Simulation summary

Formula & Space group & Case & Method & Computed widest gap near the Fermi level [eV] & Computed gap between filled and empty levels [eV] & experiment \\
\hline
Ba2ZrTiO6 & P4mm & Sc substituting for Ti, 1 in 4 & MVS & 3.112 & 0.000 & undoped Ba2ZrTiO6 (alloy, Pm-3m): band gap 3.3 eV (diffuse reflectance) \\